When AlB2-type zirconium diboride is calculated with r2SCAN meta-GGA, the elastic stiffness constant C33 is 440.9 GPa, the elastic stiffness constant C44 is 256.8 GPa, the νH is 0.131, the vL (polycrystal) is 9.607 km/s, the polycrystalline shear wave velocity is 6.263 km/s and the elastic-constant Debye temperature TD is 939.9 K. Experimentally, it has a C33 of 436 GPa (single crystal, 300 K, rectangular parallelepiped resonance), a C44 of 248 GPa (hexagonal), a Poisson's ratio of 0.11 (polycrystal) and a Debye temperature of 585 K (calorimetric, low temperature, acoustic modes only convention, low-temperature heat capacity).